formula; space group; case; observed; functional; result
CsTlSe; P4/nmm, no. 129; -; -; HSE06; "cell length a 5.237 Å; c lattice constant 8.633 Å; ρ 5.838 g cm⁻³; average nearest-neighbor distance ⟨dNN⟩ 3.401 Å"
MgZrTe2; P63/mmc, no. 194; at a pressure of 2 GPa; -; HSE06; "cell length a 3.996 Å; c lattice constant 14.03 Å; ρ 6.348 g cm⁻³; average nearest-neighbor distance ⟨dNN⟩ 2.887 Å; shortest Zr–X distance (X in the first shell) 2.920 Å; d_max from Zr to its first coordination shell 2.920 Å"
BaSiO3; P212121, no. 19; (100) biaxial strain, ε = -1.2%; "BaSiO3 (P212121): a = 4.585, b = 5.619, c = 12.45 Å (powder XRD, on the paper's own axes); unstrained BaSiO3 (orthorhombic, P212121): density 4.399 g/cm³ (298 K)"; r2SCAN; "cell length a 4.622 Å; unit-cell edge length b 5.550 Å; c lattice constant 12.33 Å; ρ 4.484 g cm⁻³; average nearest-neighbor distance ⟨dNN⟩ 1.814 Å; shortest Si–X distance (X in the first shell) 1.599 Å"
CaPS3; R-3, no. 148; ε_[1-100] = +1.5%, uniaxial; -; HSE06+D3; "cell length a 6.570 Å; c lattice constant 19.85 Å; ρ 2.268 g cm⁻³; average nearest-neighbor distance ⟨dNN⟩ 2.185 Å; shortest Ca–X distance (X in the first shell) 2.837 Å; d_max from Ca to its first coordination shell 2.918 Å"
ordered Hf0.25Zr0.25Ti0.5Ge2; Pmm2, no. 25; -; -; r2SCAN; "cell length a 3.719 Å; unit-cell edge length b 3.727 Å; c lattice constant 14.76 Å; ρ 7.683 g cm⁻³; average nearest-neighbor distance ⟨dNN⟩ 2.639 Å; shortest Ti–X distance (X in the first shell) 2.698 Å"
TiAl3-type VPt3; -; -; a = 3.846, c = 7.796 Å; PBEsol; "cell length a 3.839 Å; c lattice constant 7.812 Å; ρ 18.35 g cm⁻³; average nearest-neighbor distance ⟨dNN⟩ 2.715 Å; shortest Pt–X distance (X in the first shell) 2.715 Å; d_max from Pt to its first coordination shell 2.738 Å"
C3H7NO2; P-1, no. 2; -; -; HSE06+D3; "cell length a 4.978 Å; unit-cell edge length b 6.891 Å; ρ 1.265 g cm⁻³; average nearest-neighbor distance ⟨dNN⟩ 1.114 Å; shortest H–X distance (X in the first shell) 1.012 Å; d_max from H to its first coordination shell 1.092 Å"
GeSi5; P2/c, no. 13; -; -; r2SCAN; "cell length a 5.477 Å; unit-cell edge length b 5.477 Å; c lattice constant 8.659 Å; ρ 2.871 g cm⁻³; average nearest-neighbor distance ⟨dNN⟩ 2.364 Å; angle β between the conventional lattice vectors a and c 108.4 °"
ordered In0.125Ga0.625Al0.25P0.25As0.75; Fmm2, no. 42; (001) biaxial strain, ε = -1.5%; -; r2SCAN; "cell length a 7.901 Å; unit-cell edge length b 7.902 Å; c lattice constant 22.98 Å; ρ 4.764 g cm⁻³; average nearest-neighbor distance ⟨dNN⟩ 2.426 Å; shortest Ga–X distance (X in the first shell) 2.391 Å"
NiAgCu6; P2/m, no. 10; -; -; r2SCAN; "cell length a 4.422 Å; unit-cell edge length b 2.612 Å; c lattice constant 8.522 Å; ρ 9.419 g cm⁻³; average nearest-neighbor distance ⟨dNN⟩ 2.503 Å; angle β between the conventional lattice vectors a and c 101.1 °"
C5FeS5; C2/c, no. 15; -; -; r²SCAN+rVV10; "cell length a 13.32 Å; unit-cell edge length b 7.454 Å; c lattice constant 10.70 Å; ρ 1.857 g cm⁻³; average nearest-neighbor distance ⟨dNN⟩ 1.564 Å; angle β between the conventional lattice vectors a and c 111.5 °"
Na6Bi2SC4O16; Fd-3; -; -; r2SCAN; "cell length a 14.36 Å; ρ 3.999 g cm⁻³; average nearest-neighbor distance ⟨dNN⟩ 1.624 Å"
C8H8BrNO2; P21; at 4 GPa; C8H8BrNO2 (P21): a = 3.985, b = 9.108, c = 12.141 Å (single crystal, 296 K, single-crystal X-ray diffraction, on the paper's own axes); r²SCAN+D3(BJ); "cell length a 3.507 Å; unit-cell edge length b 8.887 Å; c lattice constant 11.21 Å; ρ 2.224 g cm⁻³; average nearest-neighbor distance ⟨dNN⟩ 1.181 Å; shortest N–X distance (X in the first shell) 1.007 Å"
MgLu2B6; P6/mmm; P6/mmm order with 67% unlike pairs; -; r2SCAN; "cell length a 5.513 Å; c lattice constant 3.645 Å; ρ 7.599 g cm⁻³; average nearest-neighbor distance ⟨dNN⟩ 2.088 Å"
Sr2Ge3Se8; C2/m, no. 12; at a pressure of 1 GPa; -; r2SCAN; "cell length a 14.74 Å; unit-cell edge length b 7.544 Å; c lattice constant 6.507 Å; ρ 4.944 g cm⁻³; average nearest-neighbor distance ⟨dNN⟩ 2.606 Å; shortest Ge–X distance (X in the first shell) 2.521 Å"
In2Al6As6BiSb; Cm, no. 8; -; -; HSE06; "cell length a 28.48 Å; unit-cell edge length b 4.181 Å; c lattice constant 7.233 Å; ρ 4.671 g cm⁻³; average nearest-neighbor distance ⟨dNN⟩ 2.516 Å; angle β between the conventional lattice vectors a and c 104.7 °"
Na6CrS4; P63mc, no. 186; (0001)-layered antiferromagnetic order; -; r2SCAN; "cell length a 8.996 Å; c lattice constant 6.793 Å; ρ 2.219 g cm⁻³; average nearest-neighbor distance ⟨dNN⟩ 2.598 Å"
AgZnGaS3; Cm, no. 8; (001) biaxial strain, ε = -2%; -; HSE06; "cell length a 12.73 Å; unit-cell edge length b 3.745 Å; c lattice constant 5.784 Å; ρ 4.531 g cm⁻³; average nearest-neighbor distance ⟨dNN⟩ 2.311 Å; shortest Zn–X distance (X in the first shell) 2.296 Å"
BaCaSnBiO6; F-43m, no. 216; at a pressure of 9 GPa; -; r2SCAN; "cell length a 8.275 Å; ρ 7.047 g cm⁻³; average nearest-neighbor distance ⟨dNN⟩ 2.205 Å; shortest Ba–X distance (X in the first shell) 2.926 Å; d_max from Ba to its first coordination shell 2.926 Å; relative change in volume ΔV/V0 -5.495 %"
ZnInF6; R-3, no. 148; ε_[0001] = -1.2%, uniaxial; -; r2SCAN; "cell length a 5.143 Å; c lattice constant 13.83 Å; ρ 4.625 g cm⁻³; average nearest-neighbor distance ⟨dNN⟩ 1.954 Å; shortest In–X distance (X in the first shell) 2.073 Å; d_max from In to its first coordination shell 2.073 Å"
Mn3CoNi4; P4/mmm, no. 123; -; -; PBEsol; "cell length a 2.424 Å; c lattice constant 14.28 Å; ρ 9.072 g cm⁻³; average nearest-neighbor distance ⟨dNN⟩ 2.424 Å; shortest Co–X distance (X in the first shell) 2.424 Å; d_max from Co to its first coordination shell 2.470 Å"
SrAuGe2; Cmcm, no. 63; (001) biaxial strain, ε = +2%; -; r2SCAN; "cell length a 4.680 Å; unit-cell edge length b 18.87 Å; c lattice constant 4.213 Å; ρ 7.674 g cm⁻³; average nearest-neighbor distance ⟨dNN⟩ 2.771 Å; shortest Ge–X distance (X in the first shell) 2.520 Å"
O'3-NaNiO2; -; (001) biaxial strain, ε = -0.75%; "NaNiO2 (C2/m): a = 5.319, b = 2.845, c = 5.583 Å (Rietveld refinement of powder X-ray and neutron diffraction, on the paper's own axes); unstrained NaNiO2 (monoclinic low-temperature form, C2/m): density 4.72 g/cm³"; r2SCAN; "cell length a 5.285 Å; unit-cell edge length b 2.807 Å; c lattice constant 5.552 Å; ρ 4.893 g cm⁻³; average nearest-neighbor distance ⟨dNN⟩ 1.996 Å; shortest Na–X distance (X in the first shell) 2.299 Å"
C2HgN2Se2; P21/c, no. 14; -; -; HSE06+D3; "cell length a 6.115 Å; unit-cell edge length b 4.318 Å; c lattice constant 12.00 Å; ρ 4.306 g cm⁻³; average nearest-neighbor distance ⟨dNN⟩ 1.540 Å; angle β between the conventional lattice vectors a and c 92.17 °"
Ru5Rh; C2/m, no. 12; (001) biaxial strain, ε = -2.4%; -; r2SCAN; "cell length a 9.508 Å; unit-cell edge length b 2.637 Å; c lattice constant 12.91 Å; ρ 12.83 g cm⁻³; average nearest-neighbor distance ⟨dNN⟩ 2.572 Å; shortest Rh–X distance (X in the first shell) 2.561 Å"
In3GaAsSb3; R3m; -; -; PBEsol; "cell length a 4.465 Å; c lattice constant 43.81 Å; ρ 5.628 g cm⁻³; average nearest-neighbor distance ⟨dNN⟩ 2.690 Å; shortest As–X distance (X in the first shell) 2.636 Å; d_max from As to its first coordination shell 2.697 Å"
BeCdHg4Zn2Te8; Cm, no. 8; at a pressure of 2 GPa; -; r2SCAN; "cell length a 30.18 Å; unit-cell edge length b 4.393 Å; c lattice constant 7.642 Å; ρ 7.030 g cm⁻³; average nearest-neighbor distance ⟨dNN⟩ 2.662 Å; shortest Te–X distance (X in the first shell) 2.442 Å"
Sb2Se2Te; R-3m, no. 166; -; a = 4.105 Å (tetradymite type); HSE06+D3; "cell length a 4.090 Å; c lattice constant 29.69 Å; ρ 6.128 g cm⁻³; average nearest-neighbor distance ⟨dNN⟩ 2.856 Å; shortest Te–X distance (X in the first shell) 3.127 Å; d_max from Te to its first coordination shell 3.127 Å"
Pb3SnMgTe5; R3m, no. 160; -; -; r2SCAN; "cell length a 4.516 Å; c lattice constant 55.55 Å; ρ 7.122 g cm⁻³; average nearest-neighbor distance ⟨dNN⟩ 3.166 Å; shortest Mg–X distance (X in the first shell) 3.027 Å; d_max from Mg to its first coordination shell 3.076 Å"
AgZrNO; P4/mmm, no. 123; at a pressure of 5 GPa; -; r2SCAN; "cell length a 3.309 Å; c lattice constant 4.392 Å; ρ 7.908 g cm⁻³; average nearest-neighbor distance ⟨dNN⟩ 2.196 Å; shortest N–X distance (X in the first shell) 2.196 Å; d_max from N to its first coordination shell 2.340 Å"
NbPd2; Immm, no. 71; -; -; r2SCAN; "cell length a 2.831 Å; unit-cell edge length b 3.924 Å; c lattice constant 8.412 Å; ρ 10.86 g cm⁻³; average nearest-neighbor distance ⟨dNN⟩ 2.795 Å; shortest Nb–X distance (X in the first shell) 2.795 Å"
GeC; R3m, no. 160; -; -; r2SCAN; "cell length a 3.228 Å; c lattice constant 71.39 Å; ρ 5.892 g cm⁻³; average nearest-neighbor distance ⟨dNN⟩ 1.977 Å; shortest interatomic distance involving Ge 1.977 Å"